First-principles data

At the PET-MAD-S 1.6+D3(BJ) (machine-learned potential) level, ZrHfTi$_2$O$_8$ (space group Pm, monoclinic) shows a mean atomic volume of 19 Å³/atom. At the DFT-PBEsol level, SnGeTe$_2$ (space group P4/mmm, tetragonal) shows a mean atomic volume of 28 Å³/atom. At the MACE-MPA-0 (machine-learned potential) level, Cd$_2$HfZrO$_6$ (space group R3, rhombohedral) shows a mean atomic volume of 14 Å³/atom. According to DFT-PBE, Ir$_3$PtAg$_4$ (space group P$\bar{6}$m2, hexagonal) has a mean atomic volume of 16 Å³/atom. At the MACE-MPA-0 (machine-learned potential) level, CdSiAs$_2$ (space group R3m, rhombohedral) shows a mean atomic volume of 26 Å³/atom. According to DFT-PBE, NiIr (space group P4/mmm, tetragonal) has a mean atomic volume of 13 Å³/atom. According to DFT-PBE, In$_3$AlSbP$_3$ (space group Pmm2, orthorhombic) has a mean atomic volume of 27 Å³/atom. At the DFT-PBEsol level, Mg$_2$Li$_3$NiIn$_2$ (space group P$\bar{4}$m2, tetragonal) shows a mean atomic volume of 17 Å³/atom. According to DFT-PBEsol, Pt$_3$NiAl$_6$ (space group P3m1, trigonal) has a mean atomic volume of 15 Å³/atom. At the PET-OMAD-S (machine-learned potential) level, Ge2STe (space group Cm) shows a mean atomic volume of 23 Å³/atom. Experimentally, LiGaO2 (Pna21) has a volume of 10.75 Å³/atom (diffraction). According to DFT-PBEsol, alpha-LiGaO2 (space group R-3m) has a mean atomic volume of 9 Å³/atom. According to PET-MAD-S 1.6 (machine-learned potential), GaB$_2$As$_3$ (space group Cmc2$_1$, orthorhombic) has a mean atomic volume of 16 Å³/atom. According to r2SCAN+D3(BJ), SnGeS2Se2 (space group Pm) has a mean atomic volume of 23 Å³/atom. At the DFT-PBEsol level, Sn$_2$Ge$_2$HfSi$_3$O$_{16}$ (space group Pmm2, orthorhombic) shows a mean atomic volume of 10 Å³/atom. At the r2SCAN+rVV10 level, Mg$_2$ZnCd$_3$SSe$_5$ (space group P3m1, trigonal) shows a mean atomic volume of 26 Å³/atom. According to DFT-PBE, LaZnSbO (space group P4/nmm, tetragonal) has a mean atomic volume of 22 Å³/atom. In the lab, BiSeI (Pnma) shows a volume of 32.34 Å³/atom (293 K, diffraction). At the DFT (LDA) level, BiSeI (space group Pnma) shows a mean atomic volume of 30 Å³/atom. According to DFT-r2SCAN, HfSi$_3$O$_8$ (space group Immm, orthorhombic) has a mean atomic volume of 9 Å³/atom. At the SevenNet-l3i5 (machine-learned potential) level, Ga$_4$AlAs$_3$PSb (space group Cm, monoclinic) shows a mean atomic volume of 24 Å³/atom. According to DFT-PBE, TiGeSi (space group C2/c, monoclinic) has a mean atomic volume of 15 Å³/atom. According to PET-OMat-S (machine-learned potential), In$_2$Al$_2$P$_3$As (space group Cm, monoclinic) has a mean atomic volume of 24 Å³/atom. At the DFT-PBE level, BaSrTi$_2$O$_6$ (space group R3m, rhombohedral) shows a mean atomic volume of 13 Å³/atom. Experiment gives TlInTe2 (I4/mcm) a volume of 32.38 Å³/atom (diffraction). At the PET-OMat-S (machine-learned potential) level, TlSe-type TlInTe$_2$ shows a mean atomic volume of 35 Å³/atom. In experiments on KNi2In9 (P6/mmm), the volume is 23.64 Å³/atom (293 K, diffraction). At the DFT-PBEsol level, KNi$_2$In$_9$ (space group P6/mmm, hexagonal) shows a mean atomic volume of 23 Å³/atom.